First-principles data

[r2SCAN+U] NaMn₂CrO₆ [C2/c] (remark: the magnetic order is undecided): maximum atomic magnetic moment μ_max = 2.73 Bohr magnetons, magnetization = 0.86 T, energetic preference for ferromagnetism over the lowest-lying alternative ordering = 0.0 meV per magnetic atom
[r2SCAN+U] NASICON-type FeTi₄(PO₄)₆ (remark: the magnetic order is undecided): maximum atomic magnetic moment μ_max = 3.56 Bohr magnetons, magnetization = 0.11 T
[r²SCAN] Sr₃Fe₉O₁₆ [Cm]: maximum atomic magnetic moment μ_max = 3.84 Bohr magnetons, magnetization = 0.45 T, energetic preference for ferromagnetism over the lowest-lying alternative ordering = -128.2 meV per magnetic atom
[r2SCAN+U] NiFe3O6 [Pc]: maximum atomic magnetic moment μ_max = 3.88 Bohr magnetons, magnetization = 0.00 T, energetic preference for ferromagnetism over the lowest-lying alternative ordering = -135.6 meV per magnetic atom
[r2SCAN+rVV10] GdSbO₄ [I4₁/a]: maximum atomic magnetic moment μ_max = 6.88 Bohr magnetons, magnetization = 0.00 T, energetic preference for ferromagnetism over the lowest-lying alternative ordering = -1 meV per magnetic atom
[r²SCAN] NaCuMn₃Se₄ [Pmm2]: maximum atomic magnetic moment μ_max = 4.17 Bohr magnetons, magnetization = 0.00 T, energetic preference for ferromagnetism over the lowest-lying alternative ordering = -206 meV per magnetic atom
[r²SCAN] NiMn₂F₆ [P-31m]: maximum atomic magnetic moment μ_max = 4.22 Bohr magnetons, magnetization = 0.87 T, energetic preference for ferromagnetism over the lowest-lying alternative ordering = -56 meV per magnetic atom
[r2SCAN+rVV10] BaGdTh₂As₄ [Imma]: maximum atomic magnetic moment μ_max = 7.08 Bohr magnetons, magnetization = 0.00 T, Fermi-level spin polarization magnitude = 0.0 %, energetic preference for ferromagnetism over the lowest-lying alternative ordering = -5 meV per magnetic atom
[r²SCAN] Co3Sn2Ge [P6/mmm]: maximum atomic magnetic moment μ_max = 1.15 Bohr magnetons, magnetization = 0.00 T, Fermi-level spin polarization magnitude = 0.0 %, energetic preference for ferromagnetism over the lowest-lying alternative ordering = -63 meV per magnetic atom
[r2SCAN+U+rVV10] MnRuBr6 [C2]: maximum atomic magnetic moment μ_max = 4.46 Bohr magnetons, magnetization = 0.00 T, energetic preference for ferromagnetism over the lowest-lying alternative ordering = -42 meV per magnetic atom
[r2SCAN+rVV10] TcO(SeO₃) [P2₁/m]: maximum atomic magnetic moment μ_max = 1.57 Bohr magnetons, magnetization = 0.00 T, energetic preference for ferromagnetism over the lowest-lying alternative ordering = -73 meV per magnetic atom
[r2SCAN+U] Ba₂MnTcO₆ [Fm-3m]: maximum atomic magnetic moment μ_max = 4.17 Bohr magnetons, magnetization = 0.34 T, Fermi-level spin polarization magnitude = 98 %, energetic preference for ferromagnetism over the lowest-lying alternative ordering = 53.1 meV per magnetic atom
[r²SCAN] UPd₂Si₂ [I4/mmm]: maximum atomic magnetic moment μ_max = 2.38 Bohr magnetons, magnetization = 0.00 T, Fermi-level spin polarization magnitude = 0.0 %, energetic preference for ferromagnetism over the lowest-lying alternative ordering = -44 meV per magnetic atom [experimental value: ordered moment = 2 μB (ThCr2Si2 type, for U)]
[GGA-PBE] MnWO4 [P63mc]: maximum atomic magnetic moment μ_max = 3.83 Bohr magnetons, magnetization = 0.00 T, energetic preference for ferromagnetism over the lowest-lying alternative ordering = -27 meV per magnetic atom [experimental value: MnWO4 (wolframite, monoclinic P2/c): ordered moment = 4.5 μB (for Mn, 9 K, neutron diffraction)]
[r²SCAN] Fe₃Ge₂As [P6/mmm]: maximum atomic magnetic moment μ_max = 2.49 Bohr magnetons, magnetization = 0.00 T, Fermi-level spin polarization magnitude = 0.0 %, energetic preference for ferromagnetism over the lowest-lying alternative ordering = -31 meV per magnetic atom
[r²SCAN] TiNb2Fe3C [I41/amd]: maximum atomic magnetic moment μ_max = 2.56 Bohr magnetons, magnetization = 0.68 T, Fermi-level spin polarization magnitude = 2 %, energetic preference for ferromagnetism over the lowest-lying alternative ordering = 191.5 meV per magnetic atom
[r²SCAN] MgFe₂P₂ [I4/mmm]: maximum atomic magnetic moment μ_max = 0.95 Bohr magnetons, magnetization = 0.00 T, Fermi-level spin polarization magnitude = 0.0 %, energetic preference for ferromagnetism over the lowest-lying alternative ordering = -5.7 meV per magnetic atom
[r2SCAN+U] KVWBr₆ [P3]: maximum atomic magnetic moment μ_max = 2.53 Bohr magnetons, magnetization = 0.00 T, energetic preference for ferromagnetism over the lowest-lying alternative ordering = -123 meV per magnetic atom
[r²SCAN] Mn3PN4 [I-42m] (remark: the magnetic order is undecided): maximum atomic magnetic moment μ_max = 3.52 Bohr magnetons, magnetization = 0.00 T, Fermi-level spin polarization magnitude = 0.0 %, energetic preference for ferromagnetism over the lowest-lying alternative ordering = -345 meV per magnetic atom
[r2SCAN+rVV10] CaNi₅Sn₂ [I4/mcm]: maximum atomic magnetic moment μ_max = 0.66 Bohr magnetons, magnetization = 0.21 T, Fermi-level spin polarization magnitude = 52 %, energetic preference for ferromagnetism over the lowest-lying alternative ordering = 1 meV per magnetic atom
[r²SCAN] HfTi₃Ge [I4/mmm]: maximum atomic magnetic moment μ_max = 0.71 Bohr magnetons, magnetization = 0.16 T, Fermi-level spin polarization magnitude = 13 %
[r2SCAN+U] KNaNiF₅ [Pmmm]: maximum atomic magnetic moment μ_max = 0.90 Bohr magnetons, magnetization = 0.00 T, energetic preference for ferromagnetism over the lowest-lying alternative ordering = -89 meV per magnetic atom
[r2SCAN+rVV10] NiCoO₃ [R3]: maximum atomic magnetic moment μ_max = 1.30 Bohr magnetons, magnetization = 0.27 T, energetic preference for ferromagnetism over the lowest-lying alternative ordering = 18 meV per magnetic atom
[r2SCAN+U+rVV10] NaAg₄Mn₂Cl₁₂ [P2/m] (remark: the magnetic order is undecided): maximum atomic magnetic moment μ_max = 4.45 Bohr magnetons, magnetization = 0.18 T, Fermi-level spin polarization magnitude = 94 %, energetic preference for ferromagnetism over the lowest-lying alternative ordering = -6 meV per magnetic atom